DFT results

When rhombohedral BaTiO$_3$ (+2% biaxial strain in the (0001) plane) is calculated with revPBE, the volume is 14.4 Å³ per atom. As measured, unstrained BaTiO3 (R3m) has a volume of 12.83 Å³/atom (diffraction).

We ran PBEsol on cubic Ba$_2$ZrTiO$_6$ (space group Fm$\bar{3}$m) and found that its volume is 13.6 Å³ per atom.

We ran SevenNet-l3i5 (machine-learned potential) on GaP and found that its volume is 20.9 Å³ per atom. Measurements on it find a volume of 20.24 Å³/atom (diffraction).

We ran PET-MAD-S 1.6 (machine-learned potential) on rhombohedral Al$_4$Br$_7$ (space group R$\bar{3}$m) and found that its volume is 32.4 Å³ per atom.

When MnGa4 (space group Im-3m) is calculated with PBEsol, the volume is 17.0 Å³ per atom.

We ran PBE+D3(BJ) on trigonal LiTi$_3$S$_6$ (space group P$\bar{3}$m1) (+1% biaxial strain in the (0001) plane) and found that its volume is 17.1 Å³ per atom.

When tetragonal MoGe$_2$ is calculated with PBEsol, the volume is 15.0 Å³ per atom. In experiments on MoGe2 (Pnma), the volume is 15.65 Å³/atom (diffraction).

We ran LDA on wurtzite CdTe and found that its volume is 33.6 Å³ per atom. When CdTe (F-43m) is measured, the volume is 34.01 Å³/atom (diffraction).